Calculated properties

crystal & symmetry & case & functional & remark & result & observed \\
\hline
NiAs-type AlAs & P6$_{3}$/mmc & - & DFT (PBEsol) & - & cell parameter a 3.738 angstrom; unit-cell parameter c 5.949 angstrom; density 4.700 g/cm³; mean nearest-neighbor separation 2.621 angstrom & AlAs (phase not stated): density = 3760 kg/m³, or 3.76 g/cm³ (4 K) \\
InAs & P4/nmm & - & rev-vdW-DF2 & without LO-TO splitting & top zone-centre optical mode 173 cm-1 & InAs (F-43m): highest zone-centre phonon = 215 cm⁻¹ (polycrystal, far-infrared reflectivity) \\
ordered AlP$_{0.875}$As$_{0.125}$ & F$\bar{4}$3m & - & DFT (PBEsol) & - & directional harmonic mean hole mass ⟨1/m$_{h}$*⟩⁻¹ 0.324 m0; Hill shear modulus 44.91 GPa; isotropic Young's modulus in the Voigt–Reuss–Hill (VRH) scheme 114.5 GPa; C11 125.4 GPa; C12 64.75 GPa & - \\
PbCdSnS3 & P3m1 & +0.75% biaxial strain in the (0001) plane & DFT (PBEsol) & - & volume 23.1 Å3/atom & - \\